Compound & Space group & Case & Functional & Remark & Result & experiment \\
\hline
europium zinc silicide EuZn$_{2}$Si$_{2}$ & No. 69 & - & PBEsol & - & polycrystalline P-wave velocity 4.605 km s⁻¹; polycrystalline shear wave velocity 2.539 km s⁻¹; Debye characteristic temperature from elastic data 324.7 K & - \\
ZrPtSSe$_{3}$ & No. 6 & - & PET-OMAD-S+D3(BJ) (machine-learned potential) & - & softest optical mode frequency at q = 0 (negative if unstable) 80.91 cm-1 & - \\
InGa4P4As & Cm & (010) surface, 3.9 Å film & r2SCAN & - & IP 5.71 eV & - \\
D022 VPt$_{3}$ & - & - & PBEsol & - & lattice parameter along the a axis 3.837 Å; c lattice constant 7.802 Å; D$_{calc}$ 18.39 g/cm3; average distance from each atom to its closest neighbor 2.713 Å; minimum atomic pair distance r$_{min}$ 2.713 Å & a = 3.839 Å (X-ray powder diffraction) \\
lead cadmium telluride Pb$_{4}$CdTe$_{5}$ & - & (100)-oriented slab, ~8 Å thick ({322} of the parent cubic lattice), outermost Te replaced by Se & HISS & - & IP 5.02 eV & - \\
Ti2B3 & Cmcm & neutral B vacancy (site 1 of 3), 50-atom cell & r2SCAN & - & density of states N(E) averaged over approximately E$_{F}$ ± 0.4 eV 0.342 states/eV per atom & - \\
V-Ru compound V$_{3}$Ru & No. 225 & Va$_{V}^{0}$ defect (next to 4 Ru and 4 V), Ru-rich limit, 32-atom supercell & PET-OMat-S (machine-learned potential) & - & energy of formation 2.76 eV & - \\
yttrium platinum selenide Y$_{7}$Pt$_{2}$Se$_{2}$ & No. 44 & (010)-oriented surface, 22.6 Å thick & r²SCAN+SOC & - & vacuum work function 3.54 eV & - \\
Nb-V-Mn compound NbV$_{4}$Mn$_{5}$ & No. 123 & - & r2SCAN & - & lattice parameter along the a axis 2.893 Å; c lattice constant 14.52 Å; D$_{calc}$ 7.808 g/cm3; average distance from each atom to its closest neighbor 2.496 Å; minimum atomic pair distance r$_{min}$ 2.479 Å & - \\
KHgC2N2I & Cmcm & neutral I vacancy, 28-atom cell, from the pure elements & PBEsol & - & energy of formation 2.67 eV & - \\
Ca-Pd-Sn compound CaPd$_{4}$Sn$_{2}$ & No. 140 & (101)-oriented surface, 5.8 Å thick & PET-OMat-S (machine-learned potential) & - & surface energy per unit area 0.88 J/m2 & - \\
Ba-Sr-Mg-In compound Ba$_{4}$Sr$_{8}$MgIn$_{3}$ & No. 107 & - & HISS+SOC & doubtful: it includes the strain energy of another functional's geometry & ΔE$_{mix}$ vs. P4mm BaSr$_{2}$Mg and P4mm BaSr$_{2}$In -5.573 meV atom⁻¹ & - \\
platinum copper antimonide Pt$_{6}$CuSb & No. 225 & - & r2SCAN & - & lattice parameter along the a axis 7.915 Å & - \\
AsNbO$_{4}$ & No. 2 & nanosheet, layer number N = 1 & rVV10 & - & CBM effective mass 1.83 m_0 & - \\
RhCu5 & C2/m & (010) surface, 7.3 Å film & r²SCAN+SOC & - & vacuum work function 4.71 eV & - \\
C15 NbCr$_{2}$ & - & In$_{Cr}$ defect, 1 of 16 replaced & PBEsol & - & ΔE$_{sub}$ 1.10 eV & - \\
titanium vanadium germanide TiVGe & No. 129 & (001)-oriented surface, 14.0 Å thick & r2SCAN & - & vacuum work function 3.35 eV & - \\
Cs2LiAgBr4 & P4mm & - & MACE-MPA-0 (machine-learned potential) & - & V/N 36.9 A^3/atom & - \\
johachidolite (CaAlB$_{3}$O$_{7}$) & - & Al$_{B}^{0}$ defect (site 2 of 2), relative to the pure elements, supercell of 48 atoms & MACE-MPA-0 (machine-learned potential) & - & energy of formation 0.22 eV & - \\
sodium lanthanum chloride Na$_{3}$LaCl$_{6}$ & No. 148 & (11$\bar{2}$0)-oriented surface, 10.5 Å thick & PBEsol+D3(BJ) & - & IP 6.59 eV & - \\
Ti-In compound Ti$_{5}$In$_{4}$ & - & (110)-oriented slab, t ≈ 7 Å, outermost In atoms replaced with Sn & PBEsol & - & vacuum work function 4.30 eV & - \\
hafnium tungsten nitride HfW$_{3}$N$_{2}$ & No. 99 & Vac$_{W}^{0}$ defect (site 3 of 3), relative to the pure elements, supercell of 24 atoms & MACE-MPA-0 (machine-learned potential) & - & energy of formation -0.54 eV & - \\
HfTa4C5 & I4/m & (001) surface, 8.9 Å film & PBEsol & - & surface energy per unit area 1.82 J/m2 & - \\
vanadium ruthenium silicide V$_{5}$RuSi$_{2}$ & No. 115 & Al$_{Si}$ defect, 1 of 8 replaced & r2SCAN & - & lattice parameter along the a axis 4.655 Å; c lattice constant 4.718 Å; average distance from the dopant site to its 12 nearest neighbors 2.637 Å; change in average atomic volume 0.706 % & - \\
Pt-Ag compound Pt$_{5}$Ag$_{4}$ & No. 139 & (100)-oriented surface, 8.5 Å thick & PBEsol & - & vacuum work function 4.89 eV & - \\
TiBi2 & Fddd & (100) surface, 5.7 Å film & rev-vdW-DF2 & doubtful: it includes the strain energy of another functional's geometry & surface energy per unit area 0.66 J/m2 & - \\
BiSb$_{2}$GaSe$_{6}$ & No. 8 & nanosheet, thickness of 2 layers & rVV10 & - & cleavage energy 0.41 J/m2 & - \\
1T-titanium disulfide & - & Ge$_{Ti}$ defect, 1 of 9 replaced & r²SCAN+D3(BJ) & - & lattice parameter along the a axis 3.414 Å; c lattice constant 5.708 Å; average distance from the dopant site to its 6 nearest neighbors 2.397 Å; change in average atomic volume 0.837 % & - \\
ordered Cd$_{0.6}$Hg$_{0.2}$Zn$_{0.2}$S(11$\bar{2}$0) surface & No. 160 & 6.1 Å thick & PBEsol & - & IP 5.82 eV & - \\
Ba-Pt-Al compound Ba$_{2}$Pt$_{2}$Al & No. 166 & (10$\bar{1}$0)-oriented surface, 3.8 Å thick & PBEsol & doubtful: the cells may differ in a second way, such as a distortion that only some of them made, so their differences needn't come from the stated change & vacuum work function 2.39 eV & - \\
barium yttrium nickel oxide BaY$_{2}$NiO$_{5}$ & No. 71 & - & HSE06 & not the ground state & calculated VBM–CBM gap 3.00 eV & band gap 2.3 eV (photoemission and inverse photoemission) \\
ordered Sr$_{0.5}$Ca$_{2.5}$IrO$_{6}$ & No. 1 & - & sX-LDA & - & highest spin moment of any atom 1.909 μB & - \\